Crystal  Symmetry  System  Functional  Remark  Result  experiment
magnesite (magnesium carbonate)  -  -  DFT-r2SCAN  -  isotropic shear modulus 73.6 GPa; isotropic Young's modulus 183 GPa; elastic constant C11 276 GPa; elastic constant C12 77.6 GPa; elastic constant C13 62.2 GPa; elastic constant C33 164 GPa  shear modulus 68 GPa (magnesite, single crystal, 298 K, isotropic average), Young's modulus 169.7 GPa (magnesite), C11 259 GPa (ultrasonic), C12 75.6 GPa (magnesite), C13 58.8 GPa (ultrasonic), C33 156 GPa (magnesite, 298 K)
c-indium(III) oxide  -  -  r²SCAN, Reuss's bound at 300 K  -  bulk modulus 163 GPa  bulk modulus 192.7 GPa (cubic bixbyite, single crystal)
spinel cadmium chromium sulfide  -  -  PBEsol+U  on the crystal relaxed again in that, with a U of 2.8 eV on Cr  static permittivity 11.6  static permittivity 9.79 (spinel, 300 K)
delafossite palladium cobaltate  No. 166  -  AM05  -  elastic constant C33 562 GPa; elastic constant C44 62.0 GPa; elastic constant C66 99.9 GPa  -
monoclinic germanium phosphide  -  -  PET-OMATPES (a learned potential that was trained on r²SCAN), at its own relaxed structure and not DFT's  -  volume 22.9 Å³/atom  volume 20.75 Å³/atom (90 K, diffraction)
LiSrBO3  No. 14  -  r²SCAN+D4  -  volume 11.5 Å³/atom  volume 11.64 Å³/atom (diffraction)
monoclinic Cu6Sn5  -  -  HSEsol  -  isotropic shear modulus 48.0 GPa; isotropic Young's modulus 123 GPa; isotropic Poisson's ratio 0.285; elastic constant C11 169 GPa; elastic constant C12 63.4 GPa; elastic constant C13 57.1 GPa  shear modulus 32.68 GPa (293 K, from Young's modulus and Poisson's ratio measured in compression), Young's modulus 112.3 GPa (nanoindentation), Poisson's ratio 0.31 (ultrasonic pulse-echo)
Y-124  No. 65  -  vdW-DF3-opt2  -  net moment 0.00 μB/atom  -
LaNi12B6  No. 36  -  revPBE  -  volume 10.6 Å³/atom  volume 10.37 Å³/atom (diffraction)
cubic Laves phase SmRh2  -  -  OFR2  -  lattice constant a 7.514 Å  a = 7.492 Å (MgCu2 type, Rh-rich)
caesium metavanadate  No. 57  geometry optimized with r2SCAN  CAM-B3LYP  -  calculated least direct gap 7.94 eV  -
rock-salt vanadium monoxide  No. 225  -  r²SCAN+U  -  spin moment of V 2.17 μB  -